PBEsol gives Al$_2$COZr$_4$ in No. 149 a calculated band gap of 0.00 eV.
rVV10 predicts that zincblende SZn has an atomic volume of 20.3 Å3/atom. Experimentally, it has a volume of 19.09 Å³/atom (diffraction).
PBE gives GaSi2VO8 in I-4m2 an electron effective mass of 2.52 m_e.
PBEsol predicts that N$_3$NbTa$_2$ in No. 174 has a wavenumber of the lowest-lying optical phonon at the Brillouin zone centre (negative if imaginary) of 149.6 1/cm.
PBEsol gives Si2As3PO14 in P1 (-2% biaxial strain in the (001) plane) an atomic volume of 10.1 Å3/atom.
PBEsol predicts that Sr2HfTiO6 in Amm2 (+4.5% shear strain between [001] and [100]) has an electron effective mass of 2.18 m_e.
LDA gives ClCuFH in No. 160 (-1% biaxial strain in the (0001) plane) (remark: doubtful) a reciprocal of the direction-averaged inverse hole effective mass of 0.819 m_e.
SevenNet-0 (machine-learned potential) gives CoCuNiRh in No. 8 an E$_{form}$ of 0.10 eV per atom.
PET-MAD-S 1.6 (machine-learned potential) gives Ga2AsP in P21/m an atomic volume of 21.6 Å3/atom.
PBE gives Sr2BiNbO6 in Amm2 a θ$_D$^el of 208.2 K.
PBE+U predicts that Ba$_3$Ir$_2$MnO$_9$ in No. 194 has an atomic volume of 14.3 Å3/atom.
PBEsol predicts that ordered Sn$_{0.75}$Ge$_{0.25}$O$_2$ in No. 121 (+2.4% biaxial strain in the (001) plane) has a lattice strain perpendicular to the (001) planes of -2.075 %.
r²SCAN predicts that WSnO4 in Pnna (+1.2% biaxial strain in the (010) plane) has a distance from Sn to its farthest first-shell neighbor of 2.381 angstrom and a lattice strain perpendicular to the (010) planes of -0.681 %.
PBE predicts that elpasolite (AlF$_6$K$_2$Na) (+1% biaxial strain in the (111) plane) has an atomic volume of 14.4 Å3/atom. In experiments on unstrained AlF6K2Na (Fm-3m), the volume is 13.36 Å³/atom (diffraction).
r²SCAN predicts that ordered Cd$_{0.5}$Hg$_{0.5}$Se in No. 160 (-3% biaxial strain in the (0001) plane, other dimensions held) (remark: doubtful: the gap is so narrow that the bands may be crossed or inverted) has a calculated band gap of 0.11 eV.
r²SCAN gives Ba3ZrTi2O9 in P4/mmm an atomic volume of 13.5 Å3/atom.
LDA (VWN) gives h-BN in No. 194 (remark: doubtful) a reciprocal of the direction-averaged inverse hole effective mass of 0.907 m_e.
PBEsol predicts that C$_2$Mo$_3$N$_4$Ti$_3$ in No. 164 has an incompressibility of 311 GPa.
CHGNet 0.3.0+D3(BJ) (machine-learned potential) gives Li5HfP3 in C2/c an atomic volume of 16.6 Å3/atom.
GLLB-SC gives PbGeSSe in Pmn21 (+3% shear strain between [001] and [100]) an electron effective mass of 0.22 m_e.
r²SCAN gives Ag$_2$BiMn$_3$O$_8$ in No. 166 a calculated lowest unoccupied minus highest occupied band energy on the Brillouin-zone sampling grid (can exceed the band gap, 0 if smaller than 0.1 eV) of 0.00 eV.
PBEsol predicts that NiBi2SiO6 in R3 has an electron effective mass of 1.53 m_e.
PBEsol gives BaMg$_2$ in No. 194 a DOS within ~0.4 eV of E$_F$ of 0.847 states/eV per atom.
PBE+D3(BJ) gives PtTe$_4$V in No. 10 (+2% biaxial strain in the (001) plane, other dimensions held) a DOS within ~0.2 eV of E$_F$ of 0.639 states/eV per atom, a DOS spin polarization near E$_F$ of 50.08 %, a largest atomic spin magnetic moment of 1.574 Bohr magnetons, an energy difference ΔE with respect to the unstrained lattice of 6.350 meV/atom and an average in-plane stress (tensile positive) of 2.034 GPa.
PBE predicts that B2 MnNi in Pm-3m has an incompressibility of 148 GPa.
AM05 gives ordered HgS$_{0.5}$Te$_{0.5}$ in No. 156 (+2% biaxial strain in the (0001) plane, other dimensions held) an energy difference ΔE with respect to the unstrained lattice of 7.674 meV/atom and an average in-plane stress (tensile positive) of 1.854 GPa.
LDA predicts that In2AlN3 in C2/m has a calculated band gap of 0.62 eV.
PBE predicts that TaNb5N6 in Pmm2 (-2% uniaxial strain along [100]) has an energy difference ΔE with respect to the unstrained lattice of 7.411 meV/atom and a σ (uniaxial, tension positive) of -10.66 GPa.
LDA predicts that ordered InP$_{0.5}$Sb$_{0.5}$ in No. 115 has a wavenumber of the lowest-lying optical phonon at the Brillouin zone centre (negative if imaginary) of 48.12 1/cm.
PBEsol+D3(BJ) gives BaIPPb in No. 25 an atomic volume of 44.5 Å3/atom.
PBEsol gives AgCuPdSn in R3m (at 6 GPa) a DOS within ~0.2 eV of E$_F$ of 0.319 states/eV per atom.
MACE-MPA-0+D3(BJ) (machine-learned potential) predicts that ordered KCl$_{0.5}$Br$_{0.5}$ in No. 166 (-3% biaxial strain in the (0001) plane, other dimensions held) has a wavenumber of the lowest-lying optical phonon at the Brillouin zone centre (negative if imaginary) of 92.98 1/cm.